Simulation summary

Compound; Space group; Case; experiment; Theory; Remark; Result
ordered Mg₀.₅Hg₀.₅S; No. 160; -; -; HSE06@PBE; -; calculated direct band gap 1.682 eV
Ta2Mo2Co11Ni; Amm2; -2.25% biaxial strain in the (001) plane, other dimensions held; -; DFT-PBE; -; magnetization M 0.06 μB/atom
VCo₂NiSi₂; No. 31; -; -; DFT-PBE; -; "lattice constant a 3.638 Å; length of lattice vector b 5.671 Å; c 6.839 Å; calculated density 6.678 g cm⁻³; mean nearest-neighbour distance 2.324 Å; shortest center-to-vertex distance in the V coordination polyhedron 2.516 Å"
WSSe; Cm; -; WSSe (P3m1): optical gap = 1.9 eV (film, 1 layer, 0 K, photoluminescence); GFN1-xTB (tight binding); -; calculated Eg 1.46 eV
Pt₃NiSi₄; No. 26; -; -; DFT-PBEsol; doubtful: it includes the strain energy of another functional's geometry; E_form -0.68 eV per atom
WC-type niobium mononitride; No. 187; +1.5% isotropic strain within the (0001) plane; -; rev-vdW-DF2; -; "electronic density of states near the Fermi level (within about 0.2 eV) 0.126 states/eV per atom; strain energy Es 10.80 meV per atom; average in-plane stress (σxx + σyy)/2 (tensile > 0) 10.34 GPa"
MnZnSe₂; No. 187; -; Zn0.5Mn0.5Se (alloy): bulk modulus = 55 GPa (ultrasonic); MACE-MPA-0 (machine-learned potential); -; incompressibility 51 GPa
GaAl₂PAs₂; No. 156; -1% axial strain in the [0001] direction; -; DFT-PBE; -; volume per atom 22.6 Å^3/atom
KAu₃S₂; No. 12; -1.5% isotropic strain within the (001) plane; -; PBE+D3; doubtful; directionally averaged hole effective mass (harmonic mean) 0.357 m₀
Be₃CS; No. 156; -; -; PBE+D2; -; calculated direct band gap 2.119 eV
ordered WSe₁.₅S₀.₅; -; ultrathin sheet; -; DFT-PBEsol; -; directionally averaged hole effective mass (harmonic mean) 0.442 m₀
GaAlO3; R-3; -; -; DFT-PBE; -; volume per atom 9.5 Å^3/atom
GaIn₂BN₄; No. 8; under an applied pressure of 4 GPa; -; DFT-PBE; -; "lattice constant a 11.87 Å; length of lattice vector b 3.264 Å; c 5.522 Å; calculated density 6.330 g cm⁻³; mean nearest-neighbour distance 1.798 Å; shortest center-to-vertex distance in the N coordination polyhedron 1.501 Å"
V₂InO₄; No. 227; with the lattice vectors of V₂AlO₄; -; DFT (LDA); -; "mean nearest-neighbour distance 1.915 Å; In-site bond length averaged over the 4 nearest neighbours 1.915 Å"
CoZnIrO₄; No. 91; -; -; PBE+U; -; volume per atom 11.5 Å^3/atom
In₆As₅Sb; No. 156; -3% isotropic strain within the (112̄0) plane; -; DFT (LDA); -; "strain energy Es 17.25 meV per atom; average in-plane stress (σxx + σyy)/2 (tensile > 0) -3.304 GPa"
Pb₂HfRuO₆; No. 107; -; -; DFT-PBE; -; "electronic density of states near the Fermi level (within about 0.2 eV) 0.288 states/eV per atom; spin polarisation in the vicinity of the Fermi level -90.00 %; maximum local spin moment 1.319 μ_B"
Ga₂AlSb₃; No. 156; -; -; PET-MAD-S 1.6 (machine-learned potential); -; volume per atom 29.1 Å^3/atom
Pt₃PdSiGe₃; No. 6; -; -; DFT-PBEsol; -; "calculated density 12.32 g cm⁻³; mean nearest-neighbour distance 2.465 Å; lattice constant a 5.694 Å; length of lattice vector b 3.644 Å; c 6.089 Å; lattice parameter β (conventional cell) 90.17 °"
scandium orthotantalate (ScTaO₄); No. 65; -; -; DFT-PBE; doubtful: it includes the strain energy of another functional's geometry; E_form -3.13 eV per atom
Ti₂P₂As₃Br₃; No. 8; -; -; PBE+D3(BJ); -; Br-site bond distance averaged over the first neighbor shell 2.811 Å
B20 RhSn; -; +0.5% axial strain in the [110] direction; -; DFT-r2SCAN; -; "calculated density 10.70 g cm⁻³; mean nearest-neighbour distance 2.696 Å; shortest center-to-vertex distance in the Rh coordination polyhedron 2.694 Å; longest Rh bond length in the first coordination shell 3.188 Å; ⟨ε⊥⟩ -0.162 %"
CuGe2; I4/mmm; -; -; DFT-PBE; -; "electronic density of states near the Fermi level (within about 0.2 eV) 0.402 states/eV per atom; avg. Fermi velocity vF 9.596 10⁵ m/s"
TiNbCrN3; P-3m1; P-3m1 order with 0% unlike pairs; -; DFT-r2SCAN; doubtful: it includes the strain energy of another functional's geometry; ΔE relative to the P3m1 configuration 10.34 meV per atom
Mn₂FeNi₃; No. 47; -; -; DFT-PBEsol; -; maximum local spin moment 2.331 μ_B
ZrSiC₂; No. 8; -; -; TPSS; -; directionally averaged hole effective mass (harmonic mean) 0.523 m₀
trinickel tellurate (Ni₃TeO₆); No. 146; -; optical gap = 2.6 eV (roughly, the onset of strong interband transitions, at 4.2 and 300 K, from optical transmittance, on a single crystal); HSEsol; -; calculated Eg 2.31 eV
Hf2CSi; Pmc21; -; -; RPBE; -; electronic density of states near the Fermi level (within about 0.2 eV) 0.219 states/eV per atom
VTa2NbC4; Pmm2; -0.75% uniaxial strain along [100]; -; DFT-r2SCAN; -; "strain energy Es 1.009 meV per atom; uniaxial stress (+ tensile, − compressive) -3.786 GPa"
MgSnZnO₃; No. 156; -; -; DFT-r2SCAN; without LO-TO splitting; ω_max(Γ) 572 cm^-1
ordered InSe₀.₅S₀.₅; No. 31; -1.6% isotropic strain within the (001) plane; -; PBE+D3; -; directionally averaged hole effective mass (harmonic mean) 0.440 m₀
InIO₃; No. 173; -; -; RPBE; -; electronic density of states near the Fermi level (within about 0.2 eV) 0.299 states/eV per atom